At the r2SCAN+D3(BJ)-ATM+SOC level, Zn₄Pd₄MgLi₃ (Cm) shows an atomic volume of 13.8 Å3/atom.

According to DSH, TaLi₇O₆ (R3) (+2.25% [0001]/[112̄0] shear strain) has a computed band gap Eg of 7.75 eV.

According to DFT-PBEsol, InNi₈Ca₃ (R3m) (under 5 GPa) has a density of states N(E) averaged over approximately EF ± 0.4 eV of 0.808 states/eV per atom.

According to DFT-r2SCAN, Au2CuP (P4/mmm) (remark: doubtful) has an average electron speed at the Fermi level of 6.987 10⁵ m/s.

At the DFT-HSE06 level, Ti₈N (P4₂/mnm) shows an E_f of -0.37 eV/atom.

At the v2-sregTM level, AgCaCl₆ (R3̄m) shows a density of states N(E) averaged over approximately EF ± 0.2 eV of 0.270 states/eV per atom.

At the LAK level, CaSeO3 (P21/c) (-0.75% biaxial strain in the (010) plane) shows a computed minimum direct band gap of 5.104 eV.

According to DFT-r2SCAN, Sn₃MgS₄ (R3̄m) (at the lattice parameters of MgPb₃S₄) (remark: doubtful: the gap is so narrow that the bands may be crossed or inverted) has a computed minimum direct band gap of 0.337 eV.

According to PET-OMAD-S+D3(BJ) (machine-learned potential), C₁₀H₁₀Cl₂HgN₆O₂ (P1̄) (under 0.5 GPa) has an atomic volume of 10.1 Å3/atom. Measurements on C10H10Cl2HgN6O2 (P-1) at ambient pressure find a volume of 11.54 Å³/atom (298 K, diffraction).

At the evGW0@r2SCAN level, Rh₂MnS₄ (Fd3̄m) shows a computed band gap Eg of 1.40 eV.

At the PBEsol+D3 level, Rb2K2CdP2 (R-3m) shows an E_f of -0.39 eV/atom.

At the BLYP level, CdAu₂GeS₃Se (Cm) shows a computed minimum direct band gap of 0.618 eV.

At the PBEsol+SOC level, SnCoMn₂ (F4̄3m) shows a magnetic moment per atom of 1.94 μB/atom. Experimentally, SnCoMn2 (F-43m) has a saturation moment per atom of 0.745 μB (polycrystal, 5 K, SQUID).

According to r2SCAN+D3(BJ), W₃S₅Se (P3m1) has an E_f of -0.91 eV/atom.

According to DFT-HSE06, BiAu₃Na₂RbP (R3m) has a volumetric mass density of 7.502 g cm⁻³, an average nearest-neighbor distance ⟨dNN⟩ of 2.800 Å, a lattice parameter along the a axis of 5.989 Å and a c of 20.57 Å.

At the DFT-PBEsol level, Sr2AgAuO4 (C2/m) (remark: doubtful: two programs disagree under PBEsol) shows a harmonic mean of the directional hole effective masses of 0.769 m0.